Computed values

| crystal | space group | case | theory | remark | result | experiment |
|---|---|---|---|---|---|---|
| hexagonal InS | P6_3/mmc, #194 | - | PET-OMat-S+D3(BJ) (machine-learned potential) | - | average volume per atom 26 Å³/atom | InS (Pnnm): volume 23.29 Å³/atom (diffraction) |
| monoclinic Sc2In2AlN5 | C2/m, #12 | (100) surface, d_slab = 9.1 Å | DFT-r2SCAN | - | WF 5.1 eV | - |
| rock-salt ScP | Fm-3m, #225 | neutral oxygen interstitial, 32 atoms/cell | DFT-PBEsol | - | max. displacement of host atoms 0.409 Å | - |
| trigonal Ga2AlAs3 | P3m1, #156 | (11-20) surface, d_slab = 4.1 Å | SevenNet-l3i5 (machine-learned potential) | - | surface energy per unit area 0.5 J m⁻² | - |
| orthorhombic Hf3ZrO8 | Pmm2, #25 | chlorine on the oxygen site (site 6 of 6), 1/16 substitution | DFT-PBE | - | energy of substitution 5.1 eV | - |
| trigonal Pb3S2Se | P-3m1, #164 | (10-10) surface, d_slab = 14.6 Å | TPSS | - | calculated band gap Eg 0.8 eV | - |
| tetragonal CsSeO4 | I4_1/amd, #141 | (001) surface, d_slab = 14.6 Å | DFT-PBE | - | WF 7.3 eV | - |
| tetragonal LiAlO2 | P4_12_12, #92 | neutral aluminum vacancy, 32 atoms/cell | DFT-PBEsol | - | net spin magnetisation per cell 3 μB; maximum site-projected spin moment 0.516 μB | - |
| rhombohedral YInO3 | R32, #155 | neutral indium vacancy, 30-atom cell, chemical potentials of the pure elements | TPSS | doubtful: it includes the strain energy of another functional's geometry | E_f 8.6 eV | - |
| hexagonal InAlO3 | P6_3/mmc, #194 | (10-10) surface, d_slab = 11.3 Å | DFT-PBEsol | - | ionisation energy 5.7 eV | - |
| orthorhombic MoFe2B4 | Immm, #71 | (001) surface, d_slab = 18.8 Å | WC | - | average DOS within approximately ±0.2 eV of the Fermi level 0.486 states/eV per atom; spin polarization near the Fermi level -55.28 %; maximum site-projected spin moment 1.843 μB | - |
| VMoN2 | P-3m1 | (10-10) surface, 9.6 Å film | DFT-PBEsol | - | surface energy per unit area 2.4 J m⁻² | - |